Q: What does SCAN give for antiperovskite InLa3N (Pm-3m)?
A: The average volume per atom is 26.8 Å3/atom.
When it is measured, the volume is 26.96 Å³/atom (diffraction).

Q: What does DFT-PBEsol give for α-Ta?
A: The average volume per atom is 17.7 Å3/atom.
Experiment gives Ta (Im-3m) a volume of 18.06 Å³/atom (diffraction).

Q: What does PET-OMat-S+D3(BJ) (machine-learned potential) give for C14H14Cl2N2O4Pt (C2/c)?
A: The average volume per atom is 10.8 Å3/atom.
In experiments on C14H14Cl2N2O4Pt (C2/c), the volume is 10.99 Å³/atom (150 K, diffraction).

Q: What does PET-OMat-S (machine-learned potential) give for Bi2InAu2 (P63/mmc) (under 2 GPa)?
A: The average volume per atom is 26.2 Å3/atom.

Task: estimate the DFT (LDA) result for 1T-TiSe2 (P-3m1).
Answer: average volume per atom 20.4 Å3/atom
In the lab, it shows a volume of 21.80 Å³/atom (diffraction).

Task: estimate the PET-OMat-S (machine-learned potential) result for TiCo4Ge3 (I4/mmm).
Answer: average volume per atom 12.4 Å3/atom

Task: estimate the DFT-r2SCAN result for WPO4F (C2/c) (-1% biaxial strain in the (001) plane).
Answer: average volume per atom 13.1 Å3/atom

Task: estimate the AM05 result for Al2TeS (P4/mmm).
Answer: average volume per atom 21.1 Å3/atom

Q: What does DFT-r2SCAN give for Bi2Ni2LaMg (P-3m1)?
A: The average volume per atom is 21.6 Å3/atom.

Task: estimate the PET-OMat-S+D3(BJ) (machine-learned potential) result for AlGaInSe3 (Cm).
Answer: average volume per atom 26.1 Å3/atom

Task: estimate the DFT-PBEsol result for CuLa2P2O (C2/m) (ε_biax = -1.5% in the (001) plane).
Answer: average volume per atom 19.1 Å3/atom

Q: What does GFN1-xTB (tight binding) give for ZrPd8 (I4/mmm) (at 8 GPa)?
A: The average volume per atom is 15.7 Å3/atom.

Task: estimate the PET-MAD-S 1.6 (machine-learned potential) result for scheelite-type CaMoO4 (I41/a).
Answer: average volume per atom 13.0 Å3/atom
Experimentally, CaMoO4 (I41/a) has a volume of 12.99 Å³/atom (298 K, diffraction).

Task: estimate the r2SCAN+D3(BJ) result for C10H22Cl4Se2Sn (C2/c).
Answer: average volume per atom 11.4 Å3/atom
As measured, it has a volume of 11.67 Å³/atom (120 K, diffraction).

Task: estimate the DFT-PBEsol result for Al5Ni6Ge (Cmmm).
Answer: average volume per atom 11.8 Å3/atom

Task: estimate the DFT-r2SCAN result for Co2Ga3 (P-3m1) (-1% uniaxial strain along [0001]).
Answer: average volume per atom 13.3 Å3/atom

Task: estimate the DFT-HSE06 result for Li3PSe4 (Pmn21) (ε_biax = -1.6% in the (010) plane).
Answer: average volume per atom 22.8 Å3/atom

Q: What does DFT-r2SCAN give for TiNiZn5 (P4/mmm) (+0.8% biaxial strain in the (001) plane)?
A: The average volume per atom is 14.6 Å3/atom.

Task: estimate the DFT-PBEsol result for Sr2Mn4PbSi3 (Amm2).
Answer: average volume per atom 18.4 Å3/atom

Task: estimate the PET-OMat-S (machine-learned potential) result for CdPb4S3Se2 (I4/mmm) (-1.2% axial strain in the [001] direction).
Answer: average volume per atom 27.2 Å3/atom

Task: estimate the DFT-PBEsol result for WCrN2 (Cm).
Answer: average volume per atom 9.3 Å3/atom

Q: What does DFT-r2SCAN give for HfTiPt9In (I4/mmm) (at 8 GPa)?
A: The average volume per atom is 15.3 Å3/atom.

Q: What does MS-PBEl give for Cu2GeS3 (Imm2)?
A: The average volume per atom is 18.6 Å3/atom.

Task: estimate the HSE06+D3(BJ) result for C46H54Si2 (P-1) (under 2 GPa).
Answer: average volume per atom 8.2 Å3/atom
Experiment gives C46H54Si2 (P-1) at ambient pressure a volume of 9.48 Å³/atom (123 K, diffraction).